Simulation summary

According to r2SCAN+D4, AlBaAs₂O₈ [No. 164] has a volume of 15 Å3/atom. At the hybrid DFT (HSE06) level, ZrCu₂RbKTe₄ [No. 3] shows a volume of 32 Å3/atom. According to r2SCAN+D3(BJ)-ATM+SOC, InGa2Al2Sb5 [I-4m2] has a volume of 30 Å3/atom. At the DFT (r2SCAN) level, Al₆GaBN₈ [No. 216] shows a volume of 10 Å3/atom. At the hybrid DFT (HSE06) level, Rh₂BaAsP [No. 107] shows a volume of 20 Å3/atom. According to DFT (r2SCAN), Ba2LaRuO6 [R-3] (+1% uniaxial strain along [0001]) (remark: not the ground state) has a volume of 16 Å3/atom. In experiments on unstrained Ba2LaRuO6 (P-1), the volume is 15.59 Å³/atom (diffraction). At the PET-MAD-S 1.6 (machine-learned potential) level, Zn₃Pd [No. 194] shows a volume of 14 Å3/atom. According to WC, Si7C [Pmm2] (-1.6% uniaxial strain along [100]) has a volume of 17 Å3/atom. According to DFT (r2SCAN), β-gallium(III) oxide [No. 12] (+1.5% biaxial strain parallel to (010)) has a volume of 11 Å3/atom. When unstrained Ga2O3 (C2/m) is measured, the volume is 10.44 Å³/atom (273 K, diffraction). At the DFT (r2SCAN) level, zinc-blende indium antimonide (uniaxial strain ε = +3.6% along [110]) shows a volume of 36 Å3/atom. In experiments on unstrained InSb (F-43m), the volume is 34.12 Å³/atom (diffraction). At the DFT (PBEsol) level, barium oxide [No. 216] shows a volume of 25 Å3/atom. At the DFT (PBEsol) level, SnAl₂SrSi [No. 107] shows a volume of 23 Å3/atom. According to DFT (PBEsol), RhNbGe [No. 216] (uniaxial strain ε = +0.5% along [110]) has a volume of 17 Å3/atom. According to HISS, W₅Ta₂ [No. 139] has a volume of 16 Å3/atom. According to optPBE-vdW, PbZnF₆ [No. 148] has a volume of 14 Å3/atom. When it is measured, the volume is 13.86 Å³/atom (diffraction). According to r2SCAN+D3(BJ), Ga₂Sb₂SeSTe₄ [No. 10] has a volume of 28 Å3/atom. According to SevenNet-l3i5 (machine-learned potential), Sm₂SbO₂ [No. 139] has a volume of 21 Å3/atom. According to DFT (PBEsol), BiAg₂KCl₆ [No. 148] has a volume of 30 Å3/atom. According to DFT (PBEsol), Ag₄C₂SO₅ [No. 6] has a volume of 14 Å3/atom. At the DFT (r2SCAN) level, ZrSc₂N₃ [No. 71] (uniaxial strain ε = -1% along [010]) shows a volume of 12 Å3/atom. At the SevenNet-l3i5 (machine-learned potential) level, Ga₂Ca₅BaO₂ [No. 139] shows a volume of 24 Å3/atom. At the Tersoff (force field) level, diamond cubic Si [Fd-3m] shows a volume of 20 Å3/atom. When Si (Fd-3m) is measured, the volume is 20.02 Å³/atom (diffraction). According to vdW-DF, Ti₂CN₄ [No. 164] has a volume of 11 Å3/atom. At the MACE-MPA-0 (machine-learned potential) level, Ag₄NaBr₅ [No. 139] (+1.6% biaxial strain parallel to (001)) shows a volume of 26 Å3/atom.